Calculated properties

MACE-MPA-0 (machine-learned potential) predicts that NaAuSe [#129] has an atomic volume of 23 Å3/atom. Measurements on unstrained LaTa3O9 (Pnma) find a volume of 12.11 Å³/atom (diffraction). PBEsol predicts that LaTa3O9 [C2/m] (-1.6% uniaxial strain along [001]) has an atomic volume of 14 Å3/atom. PET-OMat-S (machine-learned potential) predicts that Ba2Pd4PSi3 [#99] has an atomic volume of 20 Å3/atom. In the lab, Cs2O (R-3m) at ambient pressure shows a volume of 33.10 Å³/atom (diffraction). PBEsol gives anti-CdCl2-type Cs2O [R-3m] (at 6 GPa) an atomic volume of 26 Å3/atom. PBEsol predicts that TiTaAlC [#164] has an atomic volume of 14 Å3/atom. PBE predicts that Pt5InP [#123] ((110)-plane biaxial strain: -1%) has an atomic volume of 16 Å3/atom. As measured, unstrained LiAlO2 (P41212) has a volume of 10.52 Å³/atom (diffraction). PBEsol gives layered α-lithium aluminum oxide ((11-20)-plane biaxial strain: -0.5%) an atomic volume of 8 Å3/atom. LDA gives MoSSe [#187] (P-6m2 ordered phase, 5% dissimilar pairs) an atomic volume of 18 Å3/atom. Experiment gives NbO2 (I41/a) a volume of 11.72 Å³/atom (diffraction). LDA predicts that rutile niobium dioxide has an atomic volume of 11 Å3/atom. SevenNet-l3i5 (machine-learned potential) predicts that MnFe2Pd4Ni5 [#25] has an atomic volume of 13 Å3/atom. In experiments on TaS2 (P63/mmc), the volume is 19.18 Å³/atom (diffraction). LDA predicts that 2H-tantalum disulfide has an atomic volume of 18 Å3/atom. When unstrained YN (Fm-3m) is measured, the volume is 14.65 Å³/atom (diffraction). PBEsol gives B1 yttrium nitride (under uniaxial strain of -1.6% in the [110] direction) an atomic volume of 14 Å3/atom. PBEsol predicts that GeSb2SeTe3 [#44] has an atomic volume of 30 Å3/atom. PET-OMat-S+D3(BJ) (machine-learned potential) gives K2MgFeF6 [#12] an atomic volume of 14 Å3/atom. MACE-MPA-0 (machine-learned potential) gives ScCu2GaO4 [#164] (under uniaxial strain of +1.6% in the [0001] direction) an atomic volume of 12 Å3/atom. In the lab, In6Se7 (P21) shows a volume of 25.55 Å³/atom (diffraction). PET-OMat-S (machine-learned potential) gives In6Se7 [#11] an atomic volume of 27 Å3/atom. PBEsol predicts that ordered Sn0.25Ge0.75Se [#12] has an atomic volume of 23 Å3/atom. SevenNet-l3i5 (machine-learned potential) gives RuCoNiSi6 [#107] an atomic volume of 14 Å3/atom. PET-OMat-S (machine-learned potential) predicts that MgMnF4 [#65] has an atomic volume of 13 Å3/atom. SevenNet-0 (machine-learned potential) gives Ti2Mo9Cu [C2/m] an atomic volume of 16 Å3/atom. MACE-MPA-0 (machine-learned potential) predicts that Li2SrTa2S7 [#139] has an atomic volume of 22 Å3/atom. PBEsol gives TiNiSi2 [P4/mmm] (+0.75% biaxial strain in the (010) plane) an atomic volume of 12 Å3/atom. PET-MAD-S 1.6 (machine-learned potential) gives LaIn2Sn [#123] an atomic volume of 27 Å3/atom. MACE-MPA-0 (machine-learned potential) gives PtNi3 [#10] an atomic volume of 13 Å3/atom. Experiment gives InP (F-43m) at ambient pressure a volume of 25.27 Å³/atom (diffraction). GFN1-xTB (tight binding) gives wurtzite indium phosphide (under 1 GPa) an atomic volume of 26 Å3/atom. When WP (Pnma) is measured, the volume is 14.39 Å³/atom (diffraction). MACE-MPA-0 (machine-learned potential) gives MnP-type tungsten phosphide [#62] an atomic volume of 15 Å3/atom. GFN1-xTB (tight binding) predicts that Co3NiGeSi3 [#146] ((0001)-plane biaxial strain: +1%) has an atomic volume of 12 Å3/atom. PBEsol gives Ga4NPAs2 [#82] ((001)-plane biaxial strain: +1%) an atomic volume of 19 Å3/atom. MACE-MPA-0 (machine-learned potential) gives epsilon-iron monosilicide [#198] ((111)-plane biaxial strain: -1%) an atomic volume of 11 Å3/atom. PBEsol gives ordered VSi1.5Ge0.5 [#38] an atomic volume of 13 Å3/atom. PET-OMAD-S (machine-learned potential) gives SnMgO2 [#11] an atomic volume of 16 Å3/atom. When CaNiIn4 (Cmcm) is measured, the volume is 22.13 Å³/atom (diffraction). PBE predicts that CaNiIn4 [Cmcm] has an atomic volume of 23 Å3/atom.